First-principles data

α-CsCl (Pm-3m), at 1.5 GPa by PET-OMAD-S (machine-learned potential) (remark: without LO-TO splitting) => highest-frequency Γ mode without LO–TO splitting 112 cm-1; vs experimental value: CsCl (Pm-3m): highest zone-centre phonon 101 cm⁻¹ (film, far-infrared transmission)